| compound | observed | theory | unit-cell parameter a [Å] | unit cell dimension b [Å] | c [Å] | β [°] |
|---|---|---|---|---|---|---|
| alpha-manganese molybdate | a = 10.469, b = 9.516, c = 7.143 Å (single crystal, single-crystal X-ray diffraction, on the paper's own axes) | HSEsol | 10.428 | 9.440 | 7.102 | 106.36 |